First-principles data

Within PET-MAD-S 1.6 (machine-learned potential), Y$_2$PCl$_3$ (P4/mmm) ((100) biaxial strain, ε = -1.5%) is found to have a volume of 26.4 Å^3/atom. In experiments on IrO2 (P42/mnm), the volume is 10.68 Å³/atom (diffraction). pyrite-type iridium oxide was studied in rVV10, where its volume equals 10.3 Å^3/atom. NbWMo$_2$Ge$_8$ (Pmmm) (+1% strain applied along the [100] axis) was studied in DFT (PBEsol), where its volume equals 15.2 Å^3/atom. Within EAM (force field), FeCo$_2$Ni (P4/mmm) ((001) biaxial strain, ε = +2.4%) is found to have a volume of 11.2 Å^3/atom. When unstrained MnFe2Si (Fm-3m) is measured, the volume is 10.92 Å³/atom (diffraction). MnFe$_2$Si (Fm$\bar{3}$m) (+1% strain applied along the [111] axis) was studied in DFT (PBEsol), where its volume equals 10.6 Å^3/atom. Fe$_5$Co$_6$Pt$_2$Ni (P4mm) was studied in EAM (force field), where its volume equals 11.5 Å^3/atom. orthorhombic ZnSiN2 (Pna21) (+1.5% uniaxial strain along [010]) was studied in PBE+D3(BJ), where its volume equals 10.4 Å^3/atom. Within r2SCAN+rVV10, ordered ThNBr$_{0.5}$Cl$_{0.5}$ (P2$_1$/m) is found to have a volume of 20.1 Å^3/atom. Within PET-OMat-S (machine-learned potential), LuNiC$_2$ (Amm2) is found to have a volume of 11.5 Å^3/atom. Within PBE+U, BaMn$_4$InO$_7$ (Cmc2$_1$) is found to have a volume of 14.6 Å^3/atom. Within PET-MAD-S 1.6 (machine-learned potential), WGeSi (I4mm) ((100) biaxial strain, ε = +1.5%) is found to have a volume of 14.5 Å^3/atom. Ca2Si (Fm-3m) was studied in DFT (PBE), where its volume equals 30.6 Å^3/atom. Measurements on AuZn (Pm-3m) find a volume of 16.23 Å³/atom (diffraction). beta′-AuZn was studied in r2SCAN meta-GGA, where its volume equals 15.8 Å^3/atom. In the lab, unstrained MnPd (Pm-3m) shows a volume of 15.63 Å³/atom (diffraction). Within PET-OMat-S (machine-learned potential), B2 MnPd (Pm-3m) (+2% uniaxial strain along [001]) is found to have a volume of 15.2 Å^3/atom. Within DFT (PBEsol), Ti4GeSi7 (C2) (-1.2% uniaxial strain along [010]) is found to have a volume of 13.9 Å^3/atom. CsGaOSe (Pmm2) was studied in MACE-MPA-0 (machine-learned potential), where its volume equals 26.2 Å^3/atom. Pt$_3$PdSi$_4$ (Pm) was studied in DFT (PBEsol), where its volume equals 14.8 Å^3/atom. Experimentally, HgSe (F-43m) has a volume of 27.98 Å³/atom (diffraction). Within SCAN, tiemannite (mercury selenide) is found to have a volume of 29.1 Å^3/atom. Within r2SCAN meta-GGA, CuZnSe$_2$ (R3m) ((0001) biaxial strain, ε = +2%) is found to have a volume of 21.9 Å^3/atom. Within r2SCAN meta-GGA, ordered Hf$_{0.5}$Zr$_{0.5}$MoO$_4$ (C222) is found to have a volume of 13.5 Å^3/atom. IrPt (P4/mmm) was studied in r2SCAN meta-GGA, where its volume equals 14.7 Å^3/atom. As measured, TiN (Fm-3m) has a volume of 9.49 Å³/atom (diffraction). Within DFT (PBEsol), titanium nitride is found to have a volume of 9.3 Å^3/atom. yttrium monochloride (R$\bar{3}$m) was studied in DFT-LDA, where its volume equals 25.5 Å^3/atom. Within rev-vdW-DF2, ordered Ge$_{0.2}$Si$_{0.8}$C (R3m) is found to have a volume of 11.8 Å^3/atom.